DFT results

crystal	symmetry	method	result	measured
half-Heusler yttrium palladium bismuthide	-	HSE06	theoretical minimum direct band gap 0.42 eV	band gap = 0.1 eV (4.6 K, scanning tunnelling spectroscopy)
Rb3Fe2O3(PO4)	Cm	PBE	crystal density 3.57 g/cm^3; energy relative to competing phases -27 meV/atom; E_coh per atom 4.72 eV/atom	-
lithium iron(II) chloride	Imma	r2SCAN+U	crystal density 2.51 g/cm^3; energy relative to competing phases -7 meV/atom	-
Rb5SbO4F2	Amm2	r2SCAN+rVV10	crystal density 4.06 g/cm^3; energy relative to competing phases 25 meV/atom; E_coh per atom 3.79 eV/atom	-